Computed values

F2OSe (P1) | PET-OMat-S+D3(BJ) (machine-learned potential) | volume per atom: 17.7 Å³/atom; vs experimental value: F2OSe (Pca21): volume = 16.44 Å³/atom (diffraction)
F6HgNaRb (P312) | LDA (remark: doubtful: a missing or small moment may come from starting with too little spin, or none) | lowest optical phonon frequency at Γ (imaginary shown as negative): 18.50 cm^-1
Li3Sb (Immm) | LDA (remark: doubtful) | electron effective mass m*: 0.38 m₀
Cd4SSe2Te (I-42m) | GGA-PBEsol | ΘD (elastic): 183.1 K
ordered In0.5Al0.5N (R-3m), +1.6% biaxial strain parallel to (11-20) | PET-MAD-S 1.6+D3(BJ) (machine-learned potential) | energy relative to the unstrained structure: 7.708 meV per atom | mean in-plane stress σ∥ (positive = tensile): 7.276 GPa
Ir5Mo (Cmmm), under 4 GPa pressure | r²SCAN | DOS near EF (about ±0.2 eV): 0.671 states/eV per atom
Ga2Os (I4/mmm) | GGA-PBEsol (remark: without LO-TO splitting) | highest-frequency Γ mode without LO–TO splitting: 269 cm^-1
ordered Sn0.5Ge0.5Se2 (C2), -3% uniaxial deformation along [100] | vdW-DF2 | lowest optical phonon frequency at Γ (imaginary shown as negative): 31.37 cm^-1
CuIn2 (Fm-3m) | rMS-RPBEl | volume per atom: 21.0 Å³/atom
NbCoSn (F-43m) | HSE (remark: without LO-TO splitting) | highest-frequency Γ mode without LO–TO splitting: 261 cm^-1
TiSn2 (I4/mcm) | r²SCAN | DOS near EF (about ±0.4 eV): 0.553 states/eV per atom | maximum phonon frequency at Γ (simulation cell): 284.1 cm^-1
Ge9SiSn2 (P3m1) | HSE | volume per atom: 24.6 Å³/atom